DFT results

With hybrid DFT (HSE06), we obtain for In5N2PAs2 [R3m] a calculated E_g of 0.00 eV.
Calculations on orthorhombic PNO₂F₆ [Cmmm] (pressurized to 2 GPa) with HISS yield a calculated E_g of 6.64 eV.
With DFT-PBEsol, we obtain for tetragonal TiRh₃In₂ intermetallic [P4/mmm] a calculated E_g of 0.00 eV.
With hybrid DFT (HSE06), we obtain for tetragonal indium gallium aluminum nitride (InGaAl₂N₄) [P4̄2m] (pressurized to 10 GPa) a calculated E_g of 3.45 eV.
With hybrid DFT (HSE06), we obtain for tetragonal Ba₂SeH₂ [I4/mmm] (+1% (100) biaxial strain) a calculated E_g of 2.87 eV.
With LAK, we obtain for Z-phase NbCrN (applied [100]–[001] shear of +1.5%) a calculated E_g of 0.00 eV.
With hybrid DFT (HSE06), we obtain for rock salt magnesium selenide (-1.5% uniaxial deformation along [111]) a calculated E_g of 2.55 eV. Experimentally, unstrained MgSe (zincblende, F-43m) has a band gap of 4.0 eV.
Calculations on rhombohedral zinc aluminum hafnium oxide (ZnAl₂HfO₆) [R3] with GW (G0W0 from HSE06) yield a calculated E_g of 6.82 eV.
With r²SCAN+SOC, we obtain for hexagonal tantalum aluminum carbide (Ta₃AlC₂) [P6₃/mmc] (+0.5% uniaxial deformation along [0001]) a calculated E_g of 0.00 eV.
Calculations on CaCu3Si [I4mm] (on the lattice of CaPt3Si) with mBEEF yield a calculated E_g of 0.00 eV.
With hybrid DFT (HSE06), we obtain for tetragonal Ti₄WGa₃ intermetallic [P4/mmm] a calculated E_g of 0.00 eV.
Calculations on Mg3La [Pm-3m] with hybrid DFT (HSE06) yield a calculated E_g of 0.00 eV. In experiments on Mg3La (Fm-3m), the band gap is 0 eV (a metal, no gap).
With hybrid DFT (HSE06), we obtain for tetragonal MgAuZn₂ intermetallic [I4̄m2] a calculated E_g of 0.00 eV.
Calculations on tetragonal LaRhSiN [P4/nmm] with hybrid DFT (HSE06) yield a calculated E_g of 0.00 eV.
With vdW-DF-cx, we obtain for rhombohedral FeIr₃ intermetallic [R3̄m] a calculated E_g of 0.00 eV.
Calculations on orthorhombic In₂CuAu intermetallic [Amm2] with WC yield a calculated E_g of 0.00 eV.
Calculations on Mg2NCl [R-3m] with DD-RSH-CAM yield a calculated E_g of 4.51 eV.
Calculations on monoclinic Ge₃CO₈ [C2] with hybrid DFT (HSE06) yield a calculated E_g of 5.80 eV.
With hybrid DFT (HSE06), we obtain for rhombohedral ordered Mg₀.₅Zn₀.₅O [R3m] (pressurized to 6 GPa) a calculated E_g of 3.39 eV. When Mg0.5Zn0.5O (alloy) is measured, the band gap is 4.5 eV (film).
Calculations on monoclinic BaSr₂La₃N₃O₃ [Cm] with hybrid DFT (HSE06) yield a calculated E_g of 2.50 eV.
Calculations on delafossite LaCuO₂ [R3̄m] with hybrid DFT (HSE06) yield a calculated E_g of 3.96 eV.
Calculations on triclinic mercury gallium bromide (HgGaBr₄) [P1̄] (pressurized to 3 GPa) with evGW0@PBEsol yield a calculated E_g of 4.10 eV.
Calculations on tetragonal zinc tin selenide (Zn₂SnSe₄) [I4̄2m] with r²SCAN+D3(BJ) yield a calculated E_g of 1.47 eV.
Calculations on rhombohedral ordered Ga₀.₂₅Al₀.₇₅N [R3m] (pressurized to 4 GPa) with MS2 yield a calculated E_g of 3.20 eV. When Ga0.25Al0.75N (alloy, wurtzite, P63mc) is measured, the band gap is 5.25 eV (film, 300 K, deep-UV photoluminescence).